Simulation summary

r2SCANh gives Zn2LiSbSe4 (I-42m) a V/N of 25.6 Å3/atom.
r2SCAN+rVV10 gives Sn5S7 (P-3m1) a V/N of 23.2 Å3/atom.
HSE06+D3 predicts that Ga2Mg2S5 (P-3m1) ((0001) biaxial strain, ε = +2%) has a V/N of 20.7 Å3/atom.
rev-vdW-DF2 gives LaF2I (R-3m) ((0001) biaxial strain, ε = -3%) a V/N of 21.3 Å3/atom.
vdW-DF-cx gives Ta2W3 (R-3m) (-3% uniaxial strain along [0001]) a V/N of 16.3 Å3/atom.
SevenNet-l3i5 (machine-learned potential) predicts that Pd5Mo (P-62m) has a V/N of 15.2 Å3/atom.
PET-OMat-S+D3(BJ) (machine-learned potential) gives SbAsTe3 (Pm) (ordering with Pm symmetry, 50% of pairs unlike) a V/N of 30.7 Å3/atom.
MACE-MPA-0+D3(BJ) (machine-learned potential) gives SnSiO4 (Pmmm) a V/N of 10.3 Å3/atom.
GGA-PBEsol gives OsCsF6 (R-3m) a V/N of 18.5 Å3/atom.
Measurements on Cl (Cmce) at ambient pressure find a volume of 29.05 Å³/atom (diffraction). PET-OMat-S+D3(BJ) (machine-learned potential) predicts that Cl (Cmce) (1.5 GPa) has a V/N of 23.6 Å3/atom.
r²SCAN predicts that Mn5Co6Ge (Immm) (-1% uniaxial strain along [001]) has a V/N of 11.4 Å3/atom.
r²SCAN predicts that Fe2Zn3Ge (P63/mmc) has a V/N of 13.8 Å3/atom.
GGA-PBEsol gives BiBa2Cl (R-3m) a V/N of 38.7 Å3/atom.
PBE0 predicts that HgK2SiTe4 (I-42m) (+0.75% axial strain in the [001] direction) has a V/N of 34.0 Å3/atom.
As measured, unstrained NbN (P63/mmc) has a volume of 10.55 Å³/atom (diffraction). PET-OMat-S (machine-learned potential) gives δ′-NbN (+3% axial strain in the [11-20] direction) a V/N of 11.1 Å3/atom.
r²SCAN gives LuYH2O2S2 (Pm) ((001) biaxial strain, ε = +1.2%) a V/N of 15.3 Å3/atom.
GGA-PBEsol gives Mn2WMgB4 (Pmmm) a V/N of 9.5 Å3/atom.
PET-MAD-S 1.6 (machine-learned potential) gives Ag3AsSe4 (P-43m) a V/N of 26.3 Å3/atom.
rVV10 predicts that C10H6Tl2F4N4 (C2/m) (2 GPa) has a V/N of 11.2 Å3/atom.
TM gives TeS (P63/mmc) a V/N of 21.8 Å3/atom.
r²SCAN predicts that Ni2CoIrSi8 (R-3m) (6 GPa) has a V/N of 13.0 Å3/atom.
GGA-PBEsol gives ZrMgLiNaSe4 (P2/m) a V/N of 21.4 Å3/atom.
r²SCAN predicts that Ga2CuHf (Cmcm) (4 GPa) has a V/N of 15.2 Å3/atom.
GGA-PBEsol gives HgZnCd4Se5Te (Cm) (+3% axial strain in the [001] direction) a V/N of 28.5 Å3/atom.